DFT results

barium yttrium niobate(110) (space group Fm$\bar{3}$m), thickness t = 6.0 Å
functional: GGA-PBEsol
average nearest-neighbor distance: 2.101 Å
slab thickness between the outermost nuclei: 5.072 Å
shortest interatomic contact: 1.828 Å

Al$_3$Nb$_3$N$_8$ (space group Pm)
functional: GGA-PBE
Al–neighbour distance averaged over the 4 closest atoms: 1.908 Å

MgCdGe$_2$As$_4$ (space group I$\bar{4}$)
functional: r²SCAN
V/N: 25 Å3/atom

Ga2AsSb (space group R3m), neutral Sb vacancy (site 1 of 2), 32-atom cell
functional: GGA-PBEsol
mean radial shift ⟨Δr⟩ of the defect's first neighbours (negative if inward): -0.318 Å
maximum displacement of a host atom from its unrelaxed position: 0.528 Å

Ta$_2$CSe(010) (space group Imm2), thickness t = 6.4 Å
functional: DFT-LDA
density of states within about 0.2 eV of the Fermi energy: 0.346 states/eV per atom

greenockite (cadmium(II) sulfide), (11$\bar{2}$0) surface, thickness t = 8.3 Å
functional: GGA-PBEsol
specific surface energy: 0.4 J/m²

2H-WSe2 (space group P63/mmc), neutral Se vacancy, 24-atom cell
functional: r2SCAN+rVV10
mean radial shift ⟨Δr⟩ of the defect's first neighbours (negative if inward): -0.077 Å
maximum displacement of a host atom from its unrelaxed position: 0.093 Å

α-germanium(II) sulfide, 2D sheet, 1L
functional: DFT-LDA
electron affinity χ: 3.6 eV
experiment: GeS (Pnma): electron affinity 4.11 eV (photoemission ionisation energy minus band gap)